DFT results

MACE-MPA-0 (machine-learned potential) gives Co₂Pt₅RuSi₈ (space group No. 8) a volume of 14.3 Å³/atom.
MACE-MPA-0 (machine-learned potential) predicts that AuLiO (space group No. 70) (uniaxial [100] strain of -2.25%) has a volume of 13.2 Å³/atom.
EAM (force field) predicts that Pt2NiCu9 (space group P4/mmm) (-1% biaxial strain in the (110) plane) has a volume of 11.6 Å³/atom.
PET-OMAD-S+D3(BJ) (machine-learned potential) predicts that AlB₃N₃P (space group No. 156) (remark: doubtful: it relaxed to a cell whose proportions differ from the given one's by over 8%) has a volume of 9.5 Å³/atom.
PBE+D3(BJ) predicts that O₆Sn₅Zn (space group No. 25) has a volume of 17.4 Å³/atom.
PET-OMat-S (machine-learned potential) gives Ta3MoC4 (space group Pm-3m) a volume of 11.0 Å³/atom.
GGA-PBE predicts that Hf₃O₈Si (space group No. 215) has a volume of 10.5 Å³/atom.
r²SCAN gives ferroelectric LiO₃Ta (space group No. 161) a volume of 10.6 Å³/atom. Measurements on LiO3Ta (R3c) find a volume of 10.56 Å³/atom (diffraction).